Computed values

Q: What does r²SCAN0 give for LaTlInBiSe4 (P2/m)?
A: The calculated band gap is 1.4 eV.

Q: What does LC-ωPBE give for Cs4Se2TeS3 (P1) (P1 chemical order, 25% hetero-pairs) (remark: doubtful: it includes the strain energy of another functional's geometry)?
A: The energy relative to the P1 order with 75% unlike pairs is -0.179 meV/atom.

Q: What does r²SCAN give for GaB2NSb2 (P3m1)?
A: The volume is 16 Å³/atom.

Q: What does PBEsol give for Lu2AsTe (P63/mmc) (remark: without LO-TO splitting)?
A: The top optical phonon is 208 cm-1.

Q: What does PBEsol give for La4N2O3 (C2/m) (+2.4% biaxial strain parallel to (001))?
A: The energy relative to the unstrained cell is 8.982 meV/atom and the mean in-plane stress, positive in tension is 3.222 GPa.

Measurements on C22F14 (P21/c) find a band gap of 2.5 eV (film, 10 nm).
Q: What does HSE06+D3 give for C22F14 (P21/c)?
A: The calculated smallest direct gap is 1.081 eV.

Q: What does rVV10 give for C12H8O4S4 (C2221) (remark: doubtful)?
A: The hole mass (harmonic mean over directions) is 8.529 m_e.

Task: estimate the r²SCAN result for AlTa5 (C2/m).
Answer: lattice constant a 10.34 Å, lattice constant b 3.484 Å, lattice constant c 6.188 Å, density 14.52 g/cm³, mean distance to the nearest neighbour 2.842 Å and β of the conventional cell 107.1 °

Q: What does r²SCAN give for Mn3SrO4 (P4/mmm)?
A: The density is 4.795 g/cm³, the mean distance to the nearest neighbour is 2.043 Å, the lattice constant a is 5.633 Å, the lattice constant c is 3.453 Å and the mean distance from the Mn site to its 4 nearest neighbours is 1.974 Å.

Task: estimate the r²SCAN result for Au2SnSb (P4/mmm).
Answer: lattice constant a 4.028 Å, lattice constant c 5.701 Å, density 11.39 g/cm³ and mean distance to the nearest neighbour 2.848 Å

Task: estimate the SevenNet-l3i5 (machine-learned potential) result for TiMg6Se8 (Fm-3m).
Answer: bulk modulus 53 GPa

Q: What does HSE06 give for AgC2N3 (Pnma) (+2.4% biaxial strain parallel to (100))?
A: The calculated smallest direct gap is 5.086 eV.